Simulation summary

With r2SCAN, we obtain for cubic perovskite BaTiO3 a formation energy per atom of -3.4 eV per atom. Experiment gives BaTiO3 (P4mm) a formation enthalpy of -1647 kJ/mol (298 K).
Calculations on monoclinic Li2MoO3(TeO3) [P21/c, #14] with rev-vdW-DF2 yield a formation energy per atom of -1.9 eV per atom.
With r²SCANh, we obtain for orthorhombic Fe2SiO4 [Pnma, #62] a formation energy per atom of -2.2 eV per atom. Experimentally, it has a formation enthalpy of -1479.9 kJ/mol (fayalite, 298 K).
Calculations on orthorhombic Ba5In4Te4S7 [Imm2, #44] with r²SCAN, corrected for spin-orbit coupling yield a formation energy per atom of -1.6 eV per atom.
With B3LYP, we obtain for RbPb2Cl5 [P21/c] a formation energy per atom of -1.6 eV per atom.
Calculations on AlTi4N3 [P63/mmc] with r²SCAN-L yield a formation energy per atom of -1.6 eV per atom.
Calculations on η-AuSn4 [Ccce, #68] with BEEF-vdW, with its ensemble's spread yield a formation energy per atom of 0.0 eV per atom. Experimentally, AuSn4 (phase not stated) has a formation enthalpy of -9.25 kcal/mol, or -0.0802 eV/atom (298.15 K).
With PBEsol, we obtain for CuAl2O4 spinel a formation energy per atom of -2.3 eV per atom. In experiments on it, the formation enthalpy is -1824 kJ/mol (powder, DSC of the reaction with CO).
Calculations on hardystonite (Ca2ZnSi2O7) with HSE06 yield a formation energy per atom of -2.9 eV per atom.
Calculations on W10O29 [P2/m] with r²SCAN+D3 yield a formation energy per atom of -2.3 eV per atom. As measured, it has a formation enthalpy of -16200 kJ/mol for W20O58 (monoclinic).
With BLYP, we obtain for Sr2YbNbO6 [P21/c] a formation energy per atom of -3.1 eV per atom.
With r2SCAN, we obtain for orthorhombic NiSO4 [Cmcm, #63] a formation energy per atom of -1.4 eV per atom. In experiments on it, the formation enthalpy is -213.6 kcal/mol (298 K, dissociation pressure).
Calculations on rock-salt UO with r2SCAN yield a formation energy per atom of -2.6 eV per atom.
Calculations on orthorhombic PbAlO(BO3) [Pnma, #62] with HSE06+D3 yield a formation energy per atom of -2.4 eV per atom.
With PET-MAD (a learned potential that was trained on r²SCAN), at its own relaxed structure and not DFT's, we obtain for cubic Laves phase LuAl2 [Fd-3m, #227] a formation energy per atom of -0.5 eV per atom.
With HSE06, corrected for spin-orbit coupling, we obtain for cubic LaPdBi [F-43m, #216] a formation energy per atom of -1.2 eV per atom.